Calculated properties

With HSE06 + spin-orbit coupling, we obtain for hole transport in BaF₄ (space group P2₁/m, No. 11) a S at carrier concentration 1e+18 cm⁻³ and T = 300 K of 778 μV K⁻¹, a S at carrier concentration 1e+19 cm⁻³ and T = 300 K of 580 μV K⁻¹, a S at carrier concentration 1e+20 cm⁻³ and T = 300 K of 382 μV K⁻¹ and a S at carrier concentration 1e+21 cm⁻³ and T = 300 K of 184 μV K⁻¹. Calculations on antimonene on BiTeI with r2SCAN+rVV10 with HSE06 band edges (remark: unreliable, as it has next to no gap) yield an Ec(antimonene) - Ec(BiTeI) of 1.868 eV. Calculations on BiP₄O₁₂ (space group C2/c, No. 15) with r2SCAN yield a calculated direct band gap of 0.24 eV and a calculated band gap including spin-orbit coupling of 0.22 eV. Calculations on chalcopyrite CuInTe₂ (geometry optimized at the r²SCAN+rVV10 level) with G0W0@r2SCAN yield a calculated VBM–CBM gap of 0.97 eV. As measured, CuInTe2 (I-42d) has a band gap of 1.0 eV. With HSE06, we obtain for an Al vacancy (V_Al) in LaAlO₃ (space group Cmcm, No. 63) (on the 4c site with fractional coordinates (0, 0.41, 0.25)) a (+2/+1) level relative to the valence band maximum of 1.33 eV. With r2SCAN, we obtain for northupite (Na₃Mg(CO₃)₂Cl) (at a temperature of 300 K) a four-phonon percentage of the total scattering rate of heat-carrying phonons of 9. With r2SCAN + spin-orbit coupling, we obtain for La₂CoPd (space group Amm2, No. 38) a magnetocrystalline anisotropy constant of 0.12 MJ/m³ and an E_MCA of 0.073 meV per magnetic atom. Calculations on Zn(0001) on MgSiN2(100) (β-NaFeO2 structure) with r2SCAN+rVV10 (remark: this method failed its lab check) yield a Wad (capped at 2γ_metal) of 1.02 J/m^2. Calculations on K₂NpSnBr₈ (space group P2/m, No. 10) with HSE06 yield a calculated VBM–CBM gap of 1.47 eV. With r2SCAN shifted to the HSE06 gap + spin-orbit coupling, we obtain for YBiOS₂ (space group P4/nmm, No. 129) a photon energy hν at the 10 per micron onset of direct absorption of 1.34 eV and a direct absorption coefficient at 589 nm of 47 per μm. With r2SCAN+rVV10, we obtain for Ba₅ReN₅ (space group C2/m, No. 12) an enthalpy of formation of -0.95 eV/atom. Calculations on Ba8IrPdAu2 (space group P2/m) with r2SCAN yield a main component Vzz of the EFG tensor at Ir of -4.87 ×10²¹ V/m², an EFG asymmetry (Ir) of 0.30, a magnitude of the Ir quadrupole coupling constant of 96.0 MHz and a highest zero-field quadrupole resonance frequency of the Ir nuclei of 48.7 MHz. Calculations on YMgPt2Al2 (space group P-3m1) with r2SCAN yield a main component Vzz of the EFG tensor at Pt of 22.5 ×10²¹ V/m² and an EFG asymmetry (Pt) of 0.00. Calculations on CeYCu2O2Se2 (space group P4mm) with r2SCAN yield a magnetic moment of 0.12 μB/atom. With r2SCAN+rVV10, we obtain for Cs₈I₄Br₃ (space group C2/m, No. 12) a calculated VBM–CBM gap of 0.60 eV. Calculations on Tl₂CaPaSe₄ (space group P2/m, No. 10) with r2SCAN+rVV10 yield a magnetic moment of 0.00 μB/atom.